Experiment gives GaAs (F-43m) a shear modulus of 48.7 GPa, a Young's modulus of 120 GPa (zincblende), a C11 of 118.8 GPa (single crystal, 293 K, ultrasonic), a C44 of 59 GPa (cubic, single crystal, 298 K, adiabatic), a Poisson's ratio of 0.25 and a Knoop hardness of 7.35 GPa (Knoop microindentation). zinc-blende gallium monoarsenide was studied in PBE, where its Voigt–Reuss–Hill shear modulus equals 38.78 GPa, its E_Hill equals 94.77 GPa, its elastic stiffness c11 equals 93.64 GPa, its elastic stiffness c44 equals 48.66 GPa, its Poisson's ratio (Voigt–Reuss–Hill average) equals 0.222 and its Vickers hardness HV from an empirical formula equals 5.856 GPa. Within rev-vdW-DF2, a two-dimensional crystal of Sb₂Se₂Te (+3% in-plane biaxial strain) is found to have a min. optical phonon freq. at Γ (imag. as negative) of 43.37 cm^-1. Experimentally, ZrO2 (phase not stated) has a band gap of 5.8 eV. rutile-type ZrO2 in P42/mnm was studied in GW (G0W0 from LDA), where its calculated energy gap equals 5.2 eV. FeSTe in Pmn2₁ was studied in PET-OMat-S+D3(BJ) (machine-learned potential) (remark: without LO-TO splitting), where its highest Γ-point phonon frequency equals 355 cm^-1. Within r²SCAN, the scandium niobium nitride Sc₃NbN₄ in Pm3̄m is found to have an average DOS within approximately ±0.2 eV of the Fermi level of 0.198 states/eV per atom, a Voigt–Reuss–Hill shear modulus of 184.7 GPa, an E_Hill of 442.7 GPa, an elastic stiffness c11 of 509.1 GPa, an elastic stiffness c12 of 112.7 GPa and an elastic stiffness c44 of 176.2 GPa. A two-dimensional crystal of GaGeSbSe₄ was studied in PBE, where its valence band maximum below the vacuum level equals 5.1 eV. Within rev-vdW-DF2, B₂N₃Sb in Cmcm is found to have an average DOS within approximately ±0.4 eV of the Fermi level of 0.298 states/eV per atom. Al₇As₂P₄Sb in Cm was studied in SevenNet-l3i5 (machine-learned potential), where its incompressibility equals 70 GPa. the platinum palladium silicide PtPdSi in F4̄3m (under biaxial strain of +3% in the (001) plane) was studied in PBEsol, where its V/N equals 16 A^3/atom. Experimentally, GaP (F-43m) has a bulk modulus of 89.3 GPa. Within PET-MAD-S 1.6+D3(BJ) (machine-learned potential), wurtzite gallium monophosphide in P6₃mc is found to have an incompressibility of 82 GPa. Within SCAN, the hafnium niobium titanium carbide Hf₂Nb₂TiC₅ in I4mm (under 6 GPa) is found to have a V/N of 11 A^3/atom. Within PBEsol, C₂N₃Zr₅ in R3̄m is found to have a ΔEf of -1.6 eV per atom.